First-principles data

compound	space group	theory	volume per atom [Å^3/atom]	measured
orthorhombic Cr7C3	-	RPBE	9.5	volume = 9.63 Å³/atom (diffraction)
tetragonal Cs2Ag2TiS4 (cesium silver titanium sulfide)	P42/mcm	revTPSS	27.8	volume = 27.35 Å³/atom (153 K, diffraction)